DFT results

## Cu6InSn (space group #123)
DFT (PBE) results
volume: 15 Å³/atom

## ZrSn3O8 (space group #121)
DFT (PBEsol) results
volume: 11 Å³/atom

## Ba2ScTaO6 (space group #123)
PET-OMat-S (machine-learned potential) results
volume: 14 Å³/atom

## NaInS2 (space group #166), +1% biaxial strain in the (0001) plane
DFT-LDA results
volume: 20 Å³/atom
experiment: unstrained NaInS2 (R-3m): volume 20.76 Å³/atom (diffraction)

## FePdNi2 (space group #25)
DFT (PBEsol) results
volume: 12 Å³/atom

## BaSrTi2O6 (space group #123), +1.2% biaxial strain in the (100) plane
PET-OMAD-S (machine-learned potential) results
volume: 12 Å³/atom

## CsCl-type CoAl, at 2.5 GPa
PET-MAD-S 1.6 (machine-learned potential) results
volume: 11 Å³/atom

## MoCrB4 (space group #191), +2.25% uniaxial strain along [1-100]
DFT (PBE) results
volume: 8 Å³/atom

## BaZrO3 (space group #140), -1.5% uniaxial strain along [001]
rigid-ion Morse (force field) results
remark: doubtful
volume: 15 Å³/atom
experiment: unstrained BaZrO3 (Pm-3m): volume 14.73 Å³/atom (diffraction)

## ScInN2 (space group #156)
PET-MAD-S 1.6 (machine-learned potential) results
volume: 12 Å³/atom

## CsMoF3 (space group #221)
DFT-LDA results
remark: doubtful
volume: 15 Å³/atom

## Zr2SnSiO8 (space group #119)
CHGNet 0.3.0+D3(BJ) (machine-learned potential) results
volume: 12 Å³/atom

## L12 NbZn3
SevenNet-l3i5 (machine-learned potential) results
volume: 15 Å³/atom
experiment: volume 15.22 Å³/atom (diffraction)

## Ge4STeSe2 (space group #6), -0.5% biaxial strain in the (001) plane
rVV10 results
volume: 25 Å³/atom

## Li3CaMnP3 (space group #148)
PET-OMat-S (machine-learned potential) results
volume: 18 Å³/atom

## wurtzite CdTe (space group P63mc)
PBE+rVV10L results
volume: 35 Å³/atom
experiment: CdTe (F-43m): volume 34.01 Å³/atom (diffraction)

## Cs2TiWBr6 (space group P-3m1)
PET-MAD-S 1.6 (machine-learned potential) results
volume: 30 Å³/atom

## BaSr2Ti3O9 (space group #123), +3% uniaxial strain along [110]
DFT (PBEsol) results
volume: 12 Å³/atom

## Sc5Fe2In4 (space group #55)
DFT (PBE) results
volume: 20 Å³/atom

## MgCdZn2O4 (space group R3m), +1.5% biaxial strain in the (0001) plane
DFT (PBE) results
volume: 14 Å³/atom

## PbTe (space group #194)
PW91 results
volume: 43 Å³/atom
experiment: PbTe (Fm-3m): volume 33.36 Å³/atom (120 K, diffraction)

## SnSi3 (space group #160)
DFT (r2SCAN) results
volume: 24 Å³/atom

## WSnO4 (space group #123), -1.2% biaxial strain in the (110) plane
PET-OMAD-S (machine-learned potential) results
volume: 10 Å³/atom
experiment: unstrained WSnO4 (Pnna): volume 13.65 Å³/atom (diffraction)

## TiNiSi4 (space group #38), at 2 GPa
DFT (r2SCAN) results
volume: 13 Å³/atom